{"compound": "GaDy4SbS9", "space_group": "Aea2", "method": "SCAN", "lattice constant a [angstrom]": 13.452, "cell length b [angstrom]": 13.788, "unit-cell parameter c [angstrom]": 14.049, "experimental value": "a = 13.476, b = 13.81, c = 14.011 Å (293 K, diffraction, on the paper's own axes)"}
{"compound": "C54 TiSi2", "space_group": "Fddd", "method": "DFT (LDA)", "formation energy per atom [eV per atom]": -0.66, "experimental value": "formation enthalpy = -170.9 kJ/mol (powder, high-temperature calorimetry)"}
{"compound": "AuIn2", "space_group": "Fm-3m", "method": "DFT (LDA)", "bulk modulus K [GPa]": 77}
{"compound": "Pb2O3", "space_group": "P2_1/c", "method": "DFT (r2SCAN)", "computed bandgap energy [eV]": 1.39}
{"compound": "rock salt MnO", "space_group": "Fm-3m", "method": "revPBE", "spin magnetic moment μS on the manganese atom [μB]": 4.09, "experimental value": "ordered moment = 4.55 μB (rhombohedrally distorted rocksalt, antiferromagnetic, for Mn, 7.7 K, neutron powder diffraction)"}
{"compound": "zircon-type VYO4", "method": "SCAN", "formation energy per atom [eV per atom]": -3.33}
{"compound": "AlB2-type VB2", "method": "revTPSS", "lattice constant a [angstrom]": 2.983, "unit-cell parameter c [angstrom]": 2.993, "experimental value": "a = 2.998, c = 3.055 Å (C32 (AlB2 type))"}
{"compound": "TlBiS2", "space_group": "R-3m", "method": "revPBE", "lattice constant a [angstrom]": 4.194, "unit-cell parameter c [angstrom]": 22.722, "experimental value": "a = 4.15 Å (rhombohedral, hexagonal axes)"}